DFT (r2SCAN) gives Hg2InAlCl4 [Cm] a formation energy of -1.14 eV/atom.

DFT-PBEsol gives InSiO₃ [#162] (under uniaxial strain of -3% in the [11̄00] direction) a volume of 13.4 Å³/atom.

DFT-PBEsol predicts that CuMoO4 [C2/c] has a volume of 11.6 Å³/atom. When CuMoO4 (P-1) is measured, the volume is 11.13 Å³/atom (diffraction).

PBEsol+U gives Ba₂UCrO₆ [#123] (P4/mmm-type order, 33% pairs of dissimilar atoms) (remark: doubtful: it includes the strain energy of another functional's geometry) an energy relative to the Fm-3m order of 73.60 meV/atom.

PBEsol+SOC predicts that SrY₃Mg₄ [#123] (in the unit cell of SrCa₃Mg₄) has a density of states within about 0.2 eV of the Fermi level of 1.241 states/eV per atom.

OFR2 gives C₁₂H₁₁Cl₃CoN₆ [#2] (2 GPa) a largest spin moment on one atom of 2.459 μB.

DFT (r2SCAN) gives Ni₂AgSn [#40] (6 GPa) a lattice constant a of 4.362 Å, a lattice constant b of 9.590 Å, a lattice constant c of 5.350 Å, a density of 10.21 g/cm³, a mean distance to the nearest neighbour of 2.573 Å and a shortest distance from Sn to its first shell of neighbours of 2.567 Å.

hybrid DFT (HSE06) predicts that Be₈ZrTa₃ [#69] has an elastic Debye temperature of 607.4 K.

DFT (r2SCAN) gives K₂HgSe₂ [#12] (remark: doubtful) a β of the conventional cell of 100.3 °.

HSE06+BSE predicts that selenium dioxide [#19] has a binding energy of the lowest direct exciton of 1.092 eV, an energy of the lowest bright exciton of 3.869 eV and a refractive index at 589 nm with excitons of 2.177. As measured, SeO2 (P42/mbc) has a refractive index of 1.76 (at 589 nm).

PET-MAD-S 1.6 (machine-learned potential) predicts that Rb₂LiAuH₆ [#139] has a bulk modulus of 16 GPa.

MACE-MPA-0 (machine-learned potential) gives Sc3AuO6 [P-1] a lowest optical phonon at the zone centre (negative if imaginary) of 118.5 cm⁻¹.

LAK predicts that BaMg₂LaFe [#123] (-1% (001) biaxial strain) has a density of states within about 0.2 eV of the Fermi level of 0.789 states/eV per atom.

MACE-MPA-0 (machine-learned potential) predicts that Zr₂WAu [#123] has a formation energy of -0.24 eV/atom.

DFT (r2SCAN) gives BaAs₃ [#12] (under uniaxial strain of -2% in the [001] direction) a density of states within about 0.2 eV of the Fermi level of 0.050 states/eV per atom, an energy relative to the unstrained cell of 1.883 meV/atom and a uniaxial stress, positive in tension of -1.055 GPa.

DFT-PBEsol gives AgCu₄Sn [#216] (remark: without LO-TO splitting) a highest zone-center phonon of 319 cm-1.

rVV10 predicts that C6H6BrN [P21/m] (at 3 GPa) (remark: without LO-TO splitting) has a highest zone-center phonon of 3151 cm-1.

PBEsol+D3 gives C₃H₂₀N₄O₁₀ [#42] (4 GPa) (remark: doubtful) a hole mass (harmonic mean over directions) of 5.091 m_e.

B3LYP predicts that C9H5N [P-1] (at 2 GPa) has a calculated band gap of 4.15 eV.

DFT (r2SCAN) predicts that Nb3Ga4 [Immm] has a bulk modulus of 155 GPa.

DFT (r2SCAN) predicts that NiVO₄ [#12] has a lattice constant a of 11.50 Å, a lattice constant b of 3.674 Å, a lattice constant c of 6.492 Å, a density of 4.399 g/cm³, a mean distance to the nearest neighbour of 1.758 Å and a β of the conventional cell of 107.1 °.

HSE06@PBE predicts that Zn₄InAlO₇ [#194] (under uniaxial strain of -1.6% in the [11̄00] direction) has a calculated band gap of 3.06 eV.

PET-OMat-S (machine-learned potential) predicts that Pt₇Pd [#225] has a volume of 15.6 Å³/atom.

hybrid DFT (HSE06) gives ordered Mg₀.₂₅Cd₀.₅Zn₀.₂₅Se [#1] a calculated smallest direct gap of 2.140 eV.

DFT-PBEsol gives Ir₂CoPtSi₂ [#156] a formation energy of -0.44 eV/atom.

DFT-PBEsol predicts that A15 V₃Ir [#223] (+1.2% (110) biaxial strain) (remark: doubtful) has a density of states within about 0.2 eV of the Fermi level of 0.737 states/eV per atom.

DFT (r2SCAN) gives MAX-phase Ti₂GaC (-3% (112̄0) biaxial strain) a volume of 13.0 Å³/atom.

DFT (r2SCAN) predicts that Pb₂SnZnSe₄ [#6] has a median energy of the optical transitions of 4.077 eV.

DFT-PBEsol predicts that MoCu₃Se₄ [#215] has a Poisson's ratio (Hill average) of 0.293, a longitudinal speed of sound in a polycrystal of 3.138 km/s, a transverse speed of sound in a polycrystal of 1.697 km/s and an elastic Debye temperature of 204.5 K.

QSGW predicts that K₂NaGeOF₅ [#107] (+2.25% (110) biaxial strain) has a calculated smallest direct gap of 8.614 eV.

DFT-PBEsol predicts that Mo₁₀B₄AsP [#97] has a volume of 12.4 Å³/atom.

PET-OMat-S (machine-learned potential) predicts that Ni₂AgAuSe₈ [#12] has a lowest optical phonon at the zone centre (negative if imaginary) of 56.08 cm⁻¹.